First-principles data

crystal, space group, system, method, result, measured
BiNaSSe, Pmn2₁, "(1 0 0) slab, d_slab = 8.4 Å", GGA-PBE, E_vac − E_CBM 3.89 eV, -
AsBInP, Pmn2₁, "(1 0 0) slab, d_slab = 3.7 Å", PET-MAD-S 1.6 (machine-learned potential), surface energy per unit area 0.57 J/m2, -
Mg2Si, Fm-3m, "neutral O interstitial, 24-atom cell", SCAN, calculated highest occupied to lowest unoccupied eigenvalue gap 0.192 eV, -
C54 TiSi2, Fddd, "Mn substituting for Ti, 1 in 12", r²SCAN, electronic density of states near the Fermi level (within about 0.4 eV) 0.325 states/eV per atom, -
S₃Sb₄Te₃, P2₁/m, -, MACE-MPA-0+D3(BJ) (machine-learned potential), cell volume per atom 28.8 Å³ per atom, -
CoNiB, Ima2, "(010) surface, 4.9 Å film", r²SCAN, electronic density of states near the Fermi level (within about 0.2 eV) 0.657 states/eV per atom; near-EF spin polarization -30.56 %; largest local magnetic moment (spin contribution) 1.628 Bohr magnetons, -
SSeZn₂, P4̄m2, -, GGA-PBEsol, "highest Γ-point phonon frequency of the simulation cell 301.5 cm-1; energy of mixing ΔE_mix (reference states: ZnS and ZnSe, both in space group F4̄3m) 9.879 meV/atom", -
GaPO4, I-4, -, HSE, calculated direct band gap 7.024 eV, GaPO4 (P3121): band gap = 7.1 eV
Pb₄SSeTe₂, R3m, "As_S center, 1 out of 4", PET-OMat-S (machine-learned potential), substitutional energy 1.29 eV, -
rhombohedral lanthanum aluminate, -, -, GGA-PBEsol, lattice constant a 5.353 Å; unit-cell edge length c 13.04 Å; mass density 6.583 g/cc; mean NN distance 2.016 Å; minimum atomic pair distance r_min 1.899 Å, "a = 3.791 Å (perovskite, 298 K, pseudocubic), density = 6.532 g/cm³ (perovskite, from unit-cell volume)"
CoCuNb, Imma, "Mn_Nb center, doped with 25% manganese", LDA, electronic density of states near the Fermi level (within about 0.4 eV) 1.163 states/eV per atom; near-EF spin polarization -13.66 %; total magnetic moment per cell 4.173 Bohr magnetons; largest local magnetic moment (spin contribution) 2.833 Bohr magnetons, -
epsilon-Cu3Sn, Pmmn, "(100) surface, 6.4 Å film", LDA, electronic density of states near the Fermi level (within about 0.2 eV) 0.369 states/eV per atom, -